orthorhombic KLa2Te3(011) (Immm) | r2SCAN+rVV10 | surface energy 0.54 J/m²
hexagonal Ba2Pd9Hg (P-6m2) | BEEF-vdW | density 9.38 g/cm³ | states at Fermi level 1.03 per eV per atom
orthorhombic lithium zinc nitride (LiZnN) (Pnma), elements: metals | r2SCAN meta-GGA | energy of the cheapest swap of two unlike atoms 0.32 eV
GaGe2Si15Te2 (P-3m1) | r2SCAN+D4 | energy of formation -0.03 eV per atom
cubic rhodium trifluoride (RhF3) (Pm-3m), (100) facet | r2SCAN meta-GGA | work function 7.69 eV
trigonal ScNi3Al2 (P-3m1) | r2SCAN meta-GGA | volume 13.0 Å³ per atom
HfZr2Se6 (P-3m1) | HSE06 hybrid DFT | computed least direct gap 1.84 eV | computed band gap with spin-orbit coupling 0.87 eV
orthorhombic YF3 (Pnma) | r2SCAN meta-GGA | electronic permittivity by r2SCAN 2.57 [lab value: electronic permittivity = 2.453 (along c, 295 K, polarized infrared reflectance)]
orthorhombic Ti3Sn7O20 (Cmmm) | r2SCAN meta-GGA | net moment 0.00 μB per atom
Ga2Al5IrO12 (R3) | HSE06 hybrid DFT | computed least direct gap 4.43 eV | computed band gap with spin-orbit coupling 4.04 eV | density 6.03 g/cm³
monoclinic Cs18O4Te3 (P2_1/m) | r2SCAN+rVV10 | density 3.83 g/cm³ | cohesive energy 2.37 eV/atom | states at Fermi level 0.095 per eV per atom
rhombohedral Zr3Ta2N6 (R-3m) | r2SCAN meta-GGA | density 8.76 g/cm³ | energy above competing phases 156 meV/atom | cohesive energy 7.09 eV/atom | states at Fermi level 0.24 per eV per atom